{"formula": "VCoSi", "sg": "Pnma", "case": "+2% biaxial strain in the (010) plane", "lab value": "unstrained VCoSi (Pnma): volume = 12.23 Å³/atom (293 K, diffraction)", "xc": "DFT-PBEsol", "volume [Å³ per atom]": 11.9}
{"formula": "AlMoN₂", "sg": "No. 51", "xc": "MACE-MPA-0 (machine-learned potential)", "formation energy [eV per atom]": -0.59}
{"formula": "Ba2SrHgO4", "sg": "P2/m", "xc": "hybrid DFT (HSE06)", "computed smallest direct gap [eV]": 2.627}
{"formula": "S₆Te₂W₃Zr", "sg": "No. 44", "xc": "rVV10", "volume [Å³ per atom]": 21.7}
{"formula": "Bi₉Cd₄Sr₉", "sg": "No. 55", "case": "(010) in-plane biaxial strain of +1%", "xc": "MACE-MPA-0 (machine-learned potential)", "energy relative to the unstrained cell [meV/atom]": 1.204, "mean in-plane stress, positive in tension [GPa]": 0.528}
{"formula": "Cu₂FeO₈Ru", "sg": "No. 82", "case": "in the FeRuAg₂O₈ lattice", "xc": "DFT (r2SCAN)", "mean distance to the nearest neighbour [Å]": 1.819, "mean distance from the Cu site to its 8 nearest neighbours [Å]": 2.414}
{"formula": "Cs3SO4H", "sg": "P-43m", "xc": "SevenNet-l3i5 (machine-learned potential)", "longitudinal speed of sound in a polycrystal [km/s]": 3.202, "transverse speed of sound in a polycrystal [km/s]": 1.767, "elastic Debye temperature [K]": 202.2}
{"formula": "Al₃FeSc₄", "sg": "No. 123", "case": "(001) in-plane biaxial strain of +1.6%", "xc": "DFT-PBEsol", "volume [Å³ per atom]": 17.9}
{"formula": "Fe₁₅Mn", "sg": "No. 221", "xc": "LAK", "density of states within about 0.4 eV of the Fermi level [states/eV per atom]": 0.665, "spin polarisation near the Fermi level [%]": -65.71, "largest spin moment on one atom [μB]": 3.528}
{"formula": "Pb₃Rb₂Te₅", "sg": "No. 12", "xc": "N12", "computed band gap [eV]": 0.00}
{"formula": "Hg₂MgSeTe₂", "sg": "No. 156", "xc": "hybrid DFT (HSE06)", "volume [Å³ per atom]": 32.4}
{"formula": "P", "sg": "No. 10", "lab value": "P (Cmce): volume = 19.03 Å³/atom (293 K, diffraction)", "xc": "vdW-DF", "volume [Å³ per atom]": 22.9}
{"formula": "BrCl₃GaNa", "sg": "No. 8", "case": "ordered Cm structure with 44% unlike-atom pairs", "xc": "DFT (r2SCAN)", "electron effective mass [electron masses]": 0.66}
{"formula": "RbKGe2H6", "sg": "Pm", "xc": "hybrid DFT (HSE06)", "computed smallest direct gap [eV]": 3.235, "shear modulus (Hill average) [GPa]": 6.41, "Young's modulus (Hill average) [GPa]": 16.01, "Poisson's ratio (Hill average)": 0.250, "longitudinal speed of sound in a polycrystal [km/s]": 2.780, "transverse speed of sound in a polycrystal [km/s]": 1.606}
{"formula": "alpha-B", "sg": "No. 166", "case": "under uniaxial strain of -1.6% in the [112̄0] direction", "lab value": "unstrained B (R-3m): volume = 7.32 Å³/atom (diffraction)", "xc": "DFT-PBEsol", "volume [Å³ per atom]": 7.1}
{"formula": "Cr5Cu", "sg": "P4/mmm", "xc": "hybrid DFT (HSE06)", "formation energy [eV per atom]": 1.16}
{"formula": "Co₄ReTi", "sg": "No. 216", "xc": "DFT (r2SCAN)", "formation energy [eV per atom]": -0.10}
{"formula": "BiSb₃Se₃", "sg": "No. 166", "xc": "optB88-vdW", "remark": "doubtful: it includes the strain energy of another functional's geometry", "formation energy [eV per atom]": -0.24}
{"formula": "LaPtGa2", "sg": "Cmmm", "case": "-1.5% biaxial strain in the (010) plane", "xc": "DFT (r2SCAN)", "density of states within about 0.2 eV of the Fermi level [states/eV per atom]": 0.479, "energy relative to the unstrained cell [meV/atom]": 6.197, "mean in-plane stress, positive in tension [GPa]": -3.088}
{"formula": "Cd₃N₂", "sg": "No. 164", "lab value": "Cd3N2 (Sc2O3 type, Ia-3): formation enthalpy = 38.6 kcal/mol (298 K)", "xc": "DFT-PBEsol", "formation energy [eV per atom]": 0.61}
{"formula": "CdLi₂S₄Sn", "sg": "No. 121", "xc": "vdW-DF3-opt2", "formation energy [eV per atom]": -0.97}
{"formula": "C₄MoV₃", "sg": "No. 139", "xc": "r2SCAN+SOC", "computed band gap [eV]": 0.00}
{"formula": "CdCoGa₂Sr", "sg": "No. 123", "case": "in the SrCoZnGa₂ lattice", "xc": "DFT (LDA)", "density of states within about 0.2 eV of the Fermi level [states/eV per atom]": 0.661, "largest spin moment on one atom [μB]": 0.000}
{"formula": "NiPt₂Si₃", "sg": "No. 160", "case": "biaxially strained by -3% in the (112̄0) plane, cell otherwise fixed", "xc": "HISS", "density of states within about 0.2 eV of the Fermi level [states/eV per atom]": 0.255, "energy relative to the unstrained cell [meV/atom]": 36.64, "mean in-plane stress, positive in tension [GPa]": -13.99}